Simulation summary

## ordered TiSi₀.₇₅Ge₀.₂₅ [Fmmm], neutral Si vacancy (next to 4 Si and 8 Ti), 32-atom cell
GGA-PBE results
average outward displacement of the defect's nearest neighbors: -0.020 Å
largest displacement of a host atom: 0.068 Å

## rhombohedral Sb (112̄0), 4.4 Å film
PET-MAD-S 1.6 (machine-learned potential) results
surface energy σ: 0.30 J/m²

## yttrium aluminum nitride (YAl₂N₃) [Pmmm]
GGA-PBE results
max. Γ phonon freq. (computed cell): 733.0 cm^-1

## C15 CaAl2 [Fd-3m], neutral Al vacancy, 24-atom cell
GGA-PBEsol results
density of electronic states g(E) within roughly 0.4 eV on either side of the Fermi level: 0.499 states/eV per atom

## PdNi3Si4 [Pm], Fe substituting for Ni (site 3 of 3), 1 in 12
GGA-PBE results
remark: doubtful: it includes the strain energy of another functional's geometry
substitutional energy: 0.08 eV

## spinel In₂CdO₄ [Fd3̄m]
r²SCAN results
enthalpy of formation: -1.72 eV atom⁻¹

## AlB₃N₂P₂ [Imm2]
PET-OMat-S (machine-learned potential) results
enthalpy of formation: -0.27 eV atom⁻¹

## intermetallic W₂IrPt [Pmm2], neutral Pt vacancy, 32-atom cell
GGA-PBE results
average outward displacement of the defect's nearest neighbors: -0.039 Å
largest displacement of a host atom: 0.067 Å

## ordered W₀.₅Mo₀.₅, (001)-oriented film, about 10 Å thick ({211} on the underlying cubic axes), with V for the outermost W
GGA-PBEsol results
⟨d_NN⟩: 2.521 Å
height difference Δz between the highest and lowest atoms: 8.386 Å
d_NN between a substituted site and the rest of the film: 2.391 Å

## ordered Rb₀.₅Na₀.₅HO [Pm]
GGA-PBEsol results
lattice constant a: 4.206 Å
cell parameter along the b axis: 4.028 Å
lattice parameter c: 5.923 Å

## ZnHg₂SeTe₂ (100) [I4̄m2], 6.7 Å film
GGA-PBE results
E_vac − E_CBM: 4.28 eV

## ordered HgS₀.₆Te₀.₄ [Cm]
r²SCAN results
lattice constant a: 7.570 Å
cell parameter along the b axis: 4.370 Å
lattice parameter c: 18.12 Å

## In₃PSb₂ (112̄0) [P3m1], 8.9 Å film
GGA-PBE results
E_vac − E_CBM: 3.66 eV

## cadmium chloride (CdCl₂) [R3̄m], nanosheet, 3 layers
PET-OMat-S+D3(BJ) (machine-learned potential) results
cleavage energy E_cl: 0.20 J/m²

## MnCoB4 [Pmm2], (110) surface, 9.4 Å film
GGA-PBE results
remark: doubtful
density of electronic states g(E) within roughly 0.2 eV on either side of the Fermi level: 0.394 states/eV per atom

## CdSbSe₃, neutral Sb vacancy in a sheet, 30-atom cell
GGA-PBE results
theoretical widest gap in the density of states around E_F: 0.617 eV
theoretical HOMO-LUMO gap: 0.000 eV

## ordered ScIn₀.₅Ga₀.₅O₃ (101̄0) [P3̄m1], 5.8 Å film
GGA-PBEsol results
theoretical bandgap energy: 1.38 eV

## ordered Si₀.₁₂₅Ge₀.₈₇₅ [P4̄3m], neutral Ge vacancy (next to 4 Ge), 64-atom cell
GGA-PBE results
theoretical HOMO-LUMO gap: 0.000 eV

## intermetallic AuAg (010) [Pmmn], 12.1 Å film
rSCAN results
theoretical bandgap energy: 0.00 eV

## zinc oxide (ZnO), F substituting for O, 1 in 18
SevenNet-0 (machine-learned potential) results
substitutional energy: -0.05 eV

## wurtzite CdSe [P63mc], (10-10) surface, 7.6 Å film
HSE results
E_vac − E_CBM: 4.05 eV
measured: CdSe (wurtzite, P63mc): electron affinity 4.95 eV (300 K)

## Sc2InAl2N5 [R3m], Zn substituting for In, 1 in 4
GGA-PBEsol results
substitutional energy: 0.56 eV

## barium antimonide (BaSb₂) [C2/m], (010) surface plane, 10.3 Å film
GGA-PBE results
E_vac − E_F: 3.35 eV

## Mo4Se3Te5 [Pm], W substituting for Mo (site 3 of 4), 1 in 8
r²SCAN results
density of electronic states g(E) within roughly 0.4 eV on either side of the Fermi level: 0.305 states/eV per atom

## lithium titanium oxide (Li₂TiO₃) [Immm], (010) surface plane, 3.9 Å film
PBEsol+U results
E_vac − E_CBM: 2.30 eV

## ordered Zr₀.₅Ti₀.₅O₂ (001) [P2₁], 10.3 Å film
r2SCAN+rVV10 results
theoretical minimum direct band gap: 3.016 eV
measured: bulk Zr0.5Ti0.5O2 (alloy, Pbcn): band gap 3.65 eV (diffuse reflectance at room temperature)

## indium silver antimonide (InAg₂Sb) [Pmm2]
GGA-PBEsol results
density of electronic states g(E) within roughly 0.4 eV on either side of the Fermi level: 0.354 states/eV per atom

## SnC [P3m1], N substituting for C (site 1 of 3), 1 in 12
r²SCAN results
substitutional energy: 0.06 eV

## barium gallium arsenide (BaGa₂As₂) [P2₁/c]
PET-MAD-S 1.6+D3(BJ) (machine-learned potential) results
mean atomic volume: 25.3 A^3/atom
measured: volume 25.62 Å³/atom (200 K, diffraction)

## PtIn2 [Fm-3m], (111) surface, 14.9 Å film
GGA-PBE results
surface energy σ: 0.72 J/m²

## L12 Zn₃Mn [Pm3̄m]
PET-OMat-S (machine-learned potential) results
remark: not the ground state
mean atomic volume: 12.9 A^3/atom
measured: volume 14.38 Å³/atom (diffraction)

## AgP₂VSe₆ [C2], nanosheet, 1 layer
r2SCAN+D3(BJ) results
⟨d_NN⟩: 2.296 Å
height difference Δz between the highest and lowest atoms: 3.474 Å
lattice constant a: 6.313 Å
cell parameter along the b axis: 11.05 Å